## C$_3$H$_6$N$_8$ in No. 2, under 1.5 GPa pressure
PET-OMat-S+D3(BJ) (machine-learned potential) results
average volume per atom: 8.0 A^3/atom
lab value: C3H6N8 (P-1) at ambient pressure: volume 8.57 Å³/atom (150 K, diffraction)